Calculated properties

## Sr2Mn(CO3)F5 (P21/c)
r2SCAN+U results
average volume per atom: 13 Å^3/atom

## ZrTiNi2Cu2Al2 (No. 115)
r2SCAN results
average volume per atom: 14 Å^3/atom

## NaAg2SeCl8 (No. 10)
r2SCAN+rVV10 results
average volume per atom: 24 Å^3/atom

## Sc4RuRh3 (No. 47)
r2SCAN results
average volume per atom: 16 Å^3/atom

## Ta2Ir2In (No. 127)
r2SCAN results
average volume per atom: 17 Å^3/atom

## UOTe (P4/nmm)
r2SCAN results
average volume per atom: 21 Å^3/atom
experiment: volume = 20.12 Å³/atom (diffraction)

## SrNiAgGe (P4/nmm)
r2SCAN results
average volume per atom: 22 Å^3/atom

## AgScPaS4 (Imma)
r2SCAN results
average volume per atom: 24 Å^3/atom